Simulation summary

Crystal  Space group  Case  Method  Remark  Result  expt.
Cs3KRb2O6  Imm2  +2.4% (001) biaxial strain  PBEsol  -  computed smallest direct gap 1.773 eV  -
HfAl$_3$C$_2$N$_2$  C2/m  lattice fixed to that of HfMo$_3$C$_2$N$_2$  HISS  -  density of states within about 0.2 eV of the Fermi level 0.134 states/eV per atom  -
MnCo$_8$  I4/mmm  -  PBEsol  -  volume 11 Å³ per atom  -
LaAg$_2$O$_4$  I4$_1$/a  (001) in-plane biaxial strain of +1.5%  SG4  -  volume 14 Å³ per atom  -
NbSe$_2$  P6$_3$/mmc  uniaxial strain ∥ [1-100]: +3%  rev-vdW-DF2  -  computed band gap 0.0 eV  unstrained NbSe2 (trigonal prismatic polymorph): band gap = 0 eV (a metal, no gap)
ordered AgInS$_{1.5}$Te$_{0.5}$  C2  -  SG4  -  formation energy -0.3 eV per atom  -
L12 TiPd$_3$  Pm-3m  -3.6% axial strain along [111] at fixed cross-section  r2SCAN  -  computed band gap 0.0 eV  -
RuP$_4$  C222$_1$  lattice fixed to that of FeP$_4$  TASK  -  computed smallest direct gap 1.598 eV  unstrained RuP4 (r, CdP4 type, P21/c): band gap = 0.38 eV (powder, 300 to 500 K, thermal gap, twice the resistivity activation energy, resistivity vs temperature)
Hf$_2$Ti$_2$BiSb  I4mm  -  r2SCAN  -  formation energy -0.4 eV per atom  -
V$_2$NiRu$_7$Si$_6$  Fmm2  (001) in-plane biaxial strain of -2.25%  PBEsol  -  volume 12 Å³ per atom  -
Cu$_2$HgSnS$_4$  I-42m  (001) in-plane biaxial strain of -2%  r2SCAN  -  volume 21 Å³ per atom  -
monoclinic MoTe$_2$  -  pressure: 0.5 GPa  r²SCAN+D3(BJ)  -  lattice constant a 6.321 Å; lattice constant b 3.494 Å; lattice constant c 13.77 Å; density 7.684 g/cm³; mean distance to the nearest neighbour 2.730 Å; shortest distance from Te to its first shell of neighbours 2.695 Å  MoTe2 (1T' monoclinic, P21/m): a = 6.328, b = 3.477 Å (300 K, monoclinic setting, neutron powder diffraction, on the paper's own axes); MoTe2 (β, monoclinic, P21/m) at ambient pressure: density = 7.67 g/cm³
CaBi$_2$HfO$_6$  R3  pressure: 8 GPa  TASK  -  computed smallest direct gap 4.511 eV  -
Cd3Hg2Te5  Imm2  -  PBEsol  -  volume 34 Å³ per atom  -
LuCuO$_3$  R-3c  lattice fixed to that of LaCuO$_3$  r2SCAN  -  computed band gap 0.0 eV  -
Co$_5$PdCu$_2$  R3m  -  PBEsol  -  net magnetic moment 1.1 μB per atom  -
CdSnMg2Te4  I-4  -  HSE06  -  mean electron effective mass 0.52 electron masses  -
C$_{30}$H$_{18}$  C2/c  pressure: 2 GPa  r²SCAN+D3(BJ)  -  volume 9 Å³ per atom  C30H18 (C2/c) at ambient pressure: volume = 10.65 Å³/atom (296 K, diffraction)
RbIrF$_6$  R-3m  -  PBEsol  -  computed band gap 0.0 eV  -
ilmenite-type CaSnO$_3$  -  (0001) in-plane biaxial strain of -1.5%  PBEsol  -  mean electron effective mass 0.38 electron masses  -
NaAgTlAlS$_4$  I-4  -  PBEsol  -  formation energy -0.6 eV per atom  -
Sn$_2$HfSiO$_6$  R3  -  r²SCAN+rVV10  -  formation energy -2.6 eV per atom  -
MgZn2O3  P-3m1  -  MACE-MPA-0 (machine-learned potential)  -  formation energy -1.9 eV per atom  -
ordered TaReS$_{1.5}$Te$_{2.5}$  P3m1  -  r²SCAN+rVV10  doubtful  largest spin moment on one atom 0.800 μB  -